sodium lutetium fluoride (NaLuF4) (P3) by r2SCAN → atomic volume 11.6 Å³/atom
OsO2 (Pbcn) by r2SCAN → atomic volume 10.3 Å³/atom [measured: OsO2 (P42/mnm): volume = 10.75 Å³/atom (diffraction)]
intermetallic ScBe2 (P6/mmm) by r2SCAN → atomic volume 13.8 Å³/atom
Nb6GeSb (Pm-3) by r2SCAN → atomic volume 17.8 Å³/atom
Ag8Nb9S17F (P63mc) by r2SCAN+rVV10 → atomic volume 19.2 Å³/atom
K2BeSi4 (Pmmn) by r2SCAN → atomic volume 27.3 Å³/atom
CuAlSi2As4 (Pc) by r2SCAN → atomic volume 21.1 Å³/atom
iron gallium telluride (Fe6GaTe6) (Fmmm) by r2SCAN → atomic volume 27.8 Å³/atom